DFT results

In the lab, Bi2Te3 (R-3m) shows a = 4.38, c = 30.6 Å (tellurobismuthite, natural mineral, trace Se, X-ray powder diffraction) and a density of 7.7 g/cm³ (tetradymite). Within r2SCAN+D3(BJ), tellurobismuthite (bismuth(III) telluride) is found to have an a-axis lattice constant of 4.394 angstrom, a cell length c of 31.34 angstrom, a density of 7.612 g/cm^3, a mean NN distance of 3.100 angstrom and an average layer spacing d_avg of 10.45 angstrom.
Within DFT-LDA, Te substituting for P in Al3PAs2 [Imm2] (1 in 5) is found to have an a-axis lattice constant of 3.964 angstrom, a cell length b of 11.91 angstrom, a cell length c of 5.589 angstrom, a mean dopant–neighbour distance over the 4 closest atoms of 2.664 angstrom and a ΔV_atom/V_atom of 1.893 %.
In the lab, GeS (Pnma) shows a = 10.44, b = 3.65, c = 4.3 Å (diffraction, on the paper's own axes) and a density of 4.24 g/cm³ (single crystal, 298 K). orthorhombic GeS [Pnma] was studied in rev-vdW-DF2, where its a-axis lattice constant equals 10.56 angstrom, its cell length b equals 3.687 angstrom, its cell length c equals 4.266 angstrom, its density equals 4.188 g/cm^3, its mean NN distance equals 2.460 angstrom and its average layer spacing d_avg equals 5.279 angstrom.
Experiment gives GaN (F-43m) a = 4.5 Å (cubic) and a density of 6.095 g/cm³ (zincblende). zinc-blende GaN [F-43m] was studied in DFT (PBE), where its a-axis lattice constant equals 4.548 angstrom, its density equals 5.912 g/cm^3, its mean NN distance equals 1.969 angstrom and its shortest interatomic distance equals 1.969 angstrom.
Within DFT (PBEsol), ordered Sn₀.₄Ge₀.₆ [Cm, monoclinic] is found to have an a-axis lattice constant of 14.12 angstrom, a cell length b of 4.262 angstrom and a cell length c of 10.43 angstrom.
As measured, HfSiO4 (I41/amd) has a = 6.572, c = 5.963 Å (zircon-type tetragonal, earlier structure determination) and a density of 6.95 g/cm³ (zircon type (hafnon), synthetic). Within DFT (PBE), hafnium orthosilicate [I4₁/amd, tetragonal] is found to have an a-axis lattice constant of 6.621 angstrom, a cell length c of 6.006 angstrom, a density of 6.826 g/cm^3, a mean NN distance of 1.720 angstrom and an average distance from Si to its 4 nearest neighbors of 1.639 angstrom.
Within r2SCAN meta-GGA, Hf2Ta2NbC5 [Cm] is found to have an a-axis lattice constant of 5.554 angstrom, a cell length b of 3.207 angstrom and a cell length c of 13.21 angstrom.
Within DFT (PBE), ordered CdS₀.₁₂₅Se₀.₁₂₅Te₀.₇₅ [Pmm2, orthorhombic] is found to have an a-axis lattice constant of 9.143 angstrom, a cell length b of 9.153 angstrom and a cell length c of 6.433 angstrom.